tetragonal LiAc₂AgO₄ (space group P4/mmm) was studied in r2SCANh, where its mean atomic volume equals 16.1 A^3/atom.
Within r2SCAN, beta-CaSiO₃ (space group P1̄) is found to have a mean atomic volume of 13.2 A^3/atom. Measurements on it find a volume of 12.18 Å³/atom (diffraction).